| compound | space group | system | method | result | measured |
|---|---|---|---|---|---|
| HFeSe2 | Pnnm | - | LDA | volume 13.3 Å³ per atom | - |
| InAl3P2As2 | R3m | biaxial ε∥ = -1.5%, (0001) plane | PBE | computed band gap 1.31 eV | - |
| MgCu2 | I4/mmm | - | WC | density of states within about 0.2 eV of the Fermi level 0.306 states/eV per atom; mean Fermi velocity 10.50 10⁵ m/s | - |
| Sr2ScTaO6 | Amm2 | - | SevenNet-l3i5 (machine-learned potential) | lowest optical phonon at the zone centre (negative if imaginary) 55.66 cm⁻¹ | - |
| Ta2O5 | C2/m | ε_[010] = +1.6%, uniaxial | PBEsol | energy relative to the unstrained cell 1.233 meV/atom; uniaxial stress, positive in tension 1.026 GPa | - |
| BaSrTi2O6 | P4/mmm | -1.5% biaxial strain in the (110) plane | PBEsol | volume 12.0 Å³ per atom | - |
| Ag | - | - | r2SCAN | volume 17.3 Å³ per atom | volume 17.06 Å³/atom (diffraction) |
| CsKBrI | P4mm | +1% biaxial strain in the (100) plane | PBEsol | energy relative to the unstrained cell 0.334 meV/atom; mean in-plane stress, positive in tension 0.131 GPa | - |